DFT results

compound; symmetry; system; theory; remark; result; observed
2H-GaP; -; -; DFT (LDA); -; bulk modulus 92 GPa; GaP (zinc blende, F-43m): bulk modulus 87.5 GPa (single crystal, single-crystal XRD in diamond anvil cell)
Ge2SbInO5; P3m1; -; LAK; -; calculated energy gap 0.00 eV; -
FePdPt2; I4/mmm; -; DFT (LDA); -; "electronic DOS in a window of about ±0.2 eV centered on the Fermi energy 0.992 states/eV per atom; ⟨vF⟩ 3.134 10⁵ m/s; spin polarization P close to the Fermi level -5.95 %; max. atomic spin moment ms 2.982 μ_B"; -
AlBP2; P3m1; -; DFT (r2SCAN); -; electronic DOS in a window of about ±0.4 eV centered on the Fermi energy 0.281 states/eV per atom; -
FeSb2; Pa-3; -; DFT (LDA); -; "electronic DOS in a window of about ±0.4 eV centered on the Fermi energy 1.255 states/eV per atom; spin polarization P close to the Fermi level -54.71 %; max. atomic spin moment ms 1.483 μ_B"; -
Pb2Cd3S4Se; Imm2; +0.75% biaxial strain in the (001) plane; rev-vdW-DF2; -; calculated lowest direct bandgap 1.053 eV; -
magnesite (MgCO3); R-3c; +3.6% uniaxial strain along [11-20]; rSCAN; -; "total energy per atom referenced to zero strain 7.712 meV atom⁻¹; applied uniaxial stress (σ > 0 for tension) 7.722 GPa"; -
ZrPtS4; P2/m; -; HSE06@PBE; -; calculated lowest direct bandgap 1.769 eV; -
TaNb5N6; C2/m; -; MACE-MPA-0 (machine-learned potential); -; volume 10.9 A^3/atom; -
MgZnCu; Imma; +2.4% uniaxial strain along [100]; PBE+D3(BJ); -; volume 15.0 A^3/atom; -
Hf2GaAl; Cmmm; -; DFT-PBE; -; volume 18.6 A^3/atom; -
HfSiO4; I41md; -; LAK; -; calculated lowest direct bandgap 4.109 eV; -
MgCd2O3; P-3m1; -2% biaxial strain in the (0001) plane; DFT-PBEsol; -; "total energy per atom referenced to zero strain 7.491 meV atom⁻¹; direction-averaged in-plane stress σip (positive for tension) -5.051 GPa"; -
InSc3O6; Pm; -; DFT-PBEsol; doubtful: it includes the strain energy of another functional's geometry; formation energy per atom -3.01 eV per atom; -
ordered W0.5Mo0.5Se2; -; 2D slab; DFT-PBE; -; ionization potential (IP) 5.16 eV; -
ordered Cd0.2Zn0.8Se; I-4m2; +1.6% uniaxial strain along [110], other dimensions held; DFT-PBE; -; "mean nearest-neighbour distance 2.521 Å; min. Cd–1NN distance 2.672 Å; longest Cd bond length in the first coordination shell 2.672 Å"; -
PbZnSSe; P-6m2; -; rev-vdW-DF2; -; volume 30.9 A^3/atom; -
ordered SnS0.5Se0.5; -; 2D slab, +0.8% uniaxial strain in its plane, at right angles to a shortest lattice vector; DFT-PBE; -; ionization potential (IP) 4.44 eV; -
Mo2Ti2CN; Pm; -; DFT-PBE; -; electronic DOS in a window of about ±0.2 eV centered on the Fermi energy 0.586 states/eV per atom; -
AuAg; P-6m2; -; DFT (LDA); -; formation energy per atom -0.03 eV per atom; Ag0.5Au0.5 (alloy, Fm-3m): formation enthalpy -0.95 kcal/mol (solid solution)
orthorhombic perovskite LaScO3; -; +3% uniaxial strain along [100]; hybrid DFT (HSE06); -; calculated energy gap 5.80 eV; unstrained LaScO3 (Pnma): band gap 6.0 eV (onset of optical conductivity)
Lu2Sc2Ge3; P-6m2; at 6 GPa; DFT-PBE; -; electronic DOS in a window of about ±0.2 eV centered on the Fermi energy 0.777 states/eV per atom; -
ordered Ni2Si0.5Ge0.5; P-6m2; -; DFT (r2SCAN); -; electronic DOS in a window of about ±0.2 eV centered on the Fermi energy 0.549 states/eV per atom; -
ordered MgS0.5Se0.5; P-4m2; -; r2SCAN+D3(BJ)-ATM; -; "G_VRH 19.08 GPa; modulus of elasticity (Hill average) 51.41 GPa; elastic stiffness constant C11 88.73 GPa; elastic stiffness constant C12 30.88 GPa; elastic stiffness constant C13 49.22 GPa"; -
Ga2AlAs3; Imm2; +1.5% biaxial strain in the (001) plane; HSE06@PBE; -; calculated energy gap 1.45 eV; -
Zn6CN2Te; Pmn21; +2.4% biaxial strain in the (100) plane; PET-MAD-S 1.6 (machine-learned potential); -; volume 18.8 A^3/atom; -
Hf2Nb2CN3; Pm; +0.75% biaxial strain in the (001) plane; DFT (r2SCAN); -; "lattice parameter along the a axis 5.551 Å; lattice parameter b 3.192 Å; lattice parameter c 5.535 Å; density 10.78 g/cm3; mean nearest-neighbour distance 2.206 Å; min. N–1NN distance 2.212 Å"; -
VCo2Si6; P-3m1; -; MACE-MPA-0 (machine-learned potential); -; "G_VRH 61.55 GPa; modulus of elasticity (Hill average) 160.1 GPa; elastic stiffness constant C11 229.7 GPa; elastic stiffness constant C12 111.1 GPa; elastic stiffness constant C13 91.43 GPa; elastic stiffness constant C33 174.2 GPa"; -
MgPbO2; -; 2D slab, -3% biaxial strain in its plane; PET-OMAD-S (machine-learned potential); -; "total energy per atom referenced to zero strain 21.36 meV atom⁻¹; average in-plane stress (tensile positive) -3.101 N/m"; -
cubic SrRuO3; Pm-3m; at 5 GPa; DFT-PBE; -; "D(EF) 0.486 states/eV per atom; spin polarization P close to the Fermi level 3.03 %; max. atomic spin moment ms 1.098 μ_B"; SrRuO3 (perovskite, Pnma) at ambient pressure: ordered moment 1.4 μB (for Ru, neutron diffraction)
Au2SiS3; Cc; -; HSE06@PBE; -; calculated energy gap 2.21 eV; -
Mn6Rh6NiGa2; Fd-3m; -; DFT-PBE; -; magnetization M 1.62 μB/atom; -